First-principles data

SSb2Se2 (space group No. 58) / PBEsol+D3(BJ) / theoretical energy gap 0.00 eV [measured: SSb2Se2 (alloy, Pnma): band gap = 1.25 eV (nanostructure, optical absorption)]
Cu5Sn2 (space group No. 123) / HSE06 / theoretical energy gap 0.00 eV
TiOs2Sn (space group Fm-3m) / r2SCAN+SOC (remark: doubtful: the gap is so narrow that the bands may be crossed or inverted) / theoretical energy gap 0.09 eV
Ag2S (space group P212121), on the lattice of Ag2Se / SOGGA (remark: doubtful: it relaxed to a cell whose proportions differ from the given one's by over 8%) / theoretical energy gap 0.00 eV [measured: unstrained Ag2S (P21/c): band gap = 1.0 eV (300 K)]
Hg2Mg2S3Se (space group No. 160), -3% (11-20) biaxial strain / r2SCAN+SOC / theoretical energy gap 0.54 eV
NiTi2Zr (space group No. 123), using the Ti2NbNi cell parameters / LDA / theoretical energy gap 0.00 eV
CdN2Si (space group No. 122), at 15 GPa / r2SCAN / theoretical energy gap 2.58 eV
CN4Si2 (space group No. 41) / AM05 / theoretical energy gap 4.38 eV
CaAg2SiS4 (space group I-42m) / HSE06 / theoretical energy gap 2.88 eV
Au3Bi2In (space group No. 139) / HSE06 / theoretical energy gap 0.00 eV
Br2ClY (space group No. 12) / HSE06+D3 / theoretical energy gap 5.28 eV
Cd2MgS2Te (space group No. 156), at 3 GPa / evGW@r2SCAN / theoretical energy gap 1.40 eV